{"compound": "Mg3Co2", "space_group": "P4132, no. 213", "method": "DFT-r2SCAN", "density ρ [g/cm³]": 4.06, "E_compound − E_competing phases [meV/atom]": 100, "density of states at the Fermi energy [per eV per atom]": 0.48}
{"compound": "Gd2CrSiO8", "space_group": "I-4m2, no. 119", "method": "DFT-r2SCAN", "remark": "the magnetic order is undecided", "highest magnetic moment on any atom [Bohr magnetons]": 6.88, "magnetic polarization J [T]": 0.00, "lowest energy among non-FM spin configurations, referenced to FM [meV per magnetic atom]": -2}
{"compound": "In3GaO6", "space_group": "R-3, no. 148", "method": "DFT-HSE06", "computed Eg^dir [eV]": 3.08}
{"compound": "(101) ThNH surface", "space_group": "P4/nmm, no. 129", "method": "DFT-r2SCAN", "surface energy per unit area [J m-2]": 0.89}
{"compound": "(111) TaPt5Al surface", "space_group": "P4/mmm, no. 123", "method": "DFT-r2SCAN", "surface energy per unit area [J m-2]": 2.07}
{"compound": "Mg2ReN3", "space_group": "C2/c, no. 15", "method": "DFT-r2SCAN", "atomic volume [Å3/atom]": 9.7}
{"compound": "Ru2ZrSi", "space_group": "Fm-3m", "method": "a fit to the RPA's screening (on r2SCAN's bands)", "screening parameter μ [Å⁻¹]": 1.54}
{"compound": "GaB3As4", "space_group": "I-42m", "system": "interstitial H", "method": "the study of a defect (r2SCAN+rVV10, against HSE06's band edges)", "defect formation energy for a midgap Fermi level, minimized over the allowed atomic chemical potentials [eV]": 2.48}
{"compound": "hcp La", "system": "no spin", "method": "r2SCAN+rVV10", "atomic volume [Å3/atom]": 36.8, "experiment": "La (Fm-3m): volume 37.30 Å³/atom (diffraction)"}
{"compound": "(010) NaRh2H7 surface", "space_group": "Cmmm, no. 65", "method": "DFT-r2SCAN", "E_vac − EF [eV]": 3.34}
{"compound": "Li3Nb2V5Pd4", "space_group": "Pmma, no. 51", "method": "DFT-r2SCAN", "remark": "the magnetic order is undecided", "highest magnetic moment on any atom [Bohr magnetons]": 0.64, "magnetic polarization J [T]": 0.00, "modulus of the electron spin polarization P(EF) [%]": 0.00, "lowest energy among non-FM spin configurations, referenced to FM [meV per magnetic atom]": -3}
{"compound": "Mg2Zn3As2Te2", "space_group": "P-421m, no. 113", "method": "r2SCAN+rVV10", "formation energy per atom [eV/atom]": -0.51}
{"compound": "Li2SrSiO4", "space_group": "P3121, no. 152", "method": "DFT-HSE06", "computed Eg^dir [eV]": 6.69, "density ρ [g/cm³]": 3.56, "E_compound − E_competing phases [meV/atom]": -23}
{"compound": "Ba4Al6O13", "space_group": "R32", "method": "DFT-r2SCAN", "atomic volume [Å3/atom]": 16.1}
{"compound": "Li3AgBi4Se8", "space_group": "R-3m, no. 166", "method": "r2SCAN+rVV10", "atomic volume [Å3/atom]": 24.2}
{"compound": "La2Th2CN3", "space_group": "R-3m, no. 166", "method": "DFT-r2SCAN", "total magnetic moment per atom [μ_B/atom]": 0.00}
{"compound": "ErCuO2", "space_group": "P63/mmc, no. 194", "method": "DFT-HSE06", "remark": "4f moments left out", "total magnetic moment per atom [μ_B/atom]": 0.00}
{"compound": "TaPO5", "space_group": "P-4m2", "method": "DFT-r2SCAN", "formation energy per atom [eV/atom]": -2.63}
{"compound": "LaSI", "space_group": "Pmmn", "system": "no spin", "method": "r2SCAN+rVV10", "atomic volume [Å3/atom]": 38.8}
{"compound": "(110) TaCr2 surface", "space_group": "Fd-3m, no. 227", "system": "no spin", "method": "DFT-r2SCAN", "surface energy per unit area [J m-2]": 3.54}
{"compound": "Ac2OsN3", "space_group": "Immm, no. 71", "method": "r2SCAN+rVV10", "bulk modulus B0 [GPa]": 159}
{"compound": "ZnSbO3F", "space_group": "P-1, no. 2", "method": "r2SCAN+rVV10", "atomic volume [Å3/atom]": 11.1}
{"compound": "Ga2Si2O7", "space_group": "C2/m", "method": "DFT-HSE06", "computed Eg^dir [eV]": 5.74, "computed band-gap energy (incl. SOC) [eV]": 5.74}
{"compound": "Cs8Cr3TeO16", "space_group": "Pm, no. 6", "method": "r2SCAN+U", "computed energy band gap [eV]": 3.52}
{"compound": "(11-20) InSBr surface", "space_group": "R3m, no. 160", "method": "r2SCAN+rVV10", "surface energy per unit area [J m-2]": 0.35}
{"compound": "Rb2NaLiCa4I12", "space_group": "C2/m", "method": "r2SCAN+rVV10", "bulk modulus B0 [GPa]": 14}
{"compound": "Sc2ON", "space_group": "P63/mmc", "method": "DFT-r2SCAN", "bulk modulus B0 [GPa]": 193}
{"compound": "Ni4GeAs3", "space_group": "P63/mmc, no. 194", "method": "DFT-r2SCAN", "formation energy per atom [eV/atom]": -0.29}
{"compound": "Y2Nb3Ge4", "space_group": "Pnma", "method": "DFT-r2SCAN", "total magnetic moment per atom [μ_B/atom]": 0.00}
{"compound": "KNaCaSnO4", "space_group": "I-4, no. 82", "method": "DFT-HSE06", "computed Eg^dir [eV]": 4.40, "density ρ [g/cm³]": 3.42}
{"compound": "(100) HgInGaSe2S2 surface", "space_group": "C2, no. 5", "method": "DFT-r2SCAN", "ionization potential [eV]": 6.26}
{"compound": "cubic perovskite BaGeO3", "space_group": "Pm-3m", "method": "r2SCAN+rVV10", "formation energy per atom [eV/atom]": -2.41}